Simulation summary

| Formula | Space group | measured | Method | Electronic permittivity by r2SCAN |
|---|---|---|---|---|
| Cs4Rb4AuTl6In5 | R-3 | - | r²SCAN | 10.51 |
| hexagonal C1 O3 Sr1 | P-62m | - | r²SCAN | 2.85 |
| hexagonal O4 Sr1 Y2 | P-6 | - | r²SCAN | 3.88 |
| AlPO4 | I-43m | AlPO4 (P3221): electronic permittivity = 2.35 (along c, optical value quoted from Weber's handbook) | r²SCAN | 1.76 |
| cubic AlF<sub>3</sub> | - | - | r²SCAN | 1.85 |
| tetragonal Br4 Rb1 Tl1 | I4<sub>1</sub>/a | - | r²SCAN | 3.30 |
| alpha-SrHfSe<sub>3</sub> | - | - | r²SCAN | 8.88 |
| SrO2 | I4/m | - | r²SCAN | 2.49 |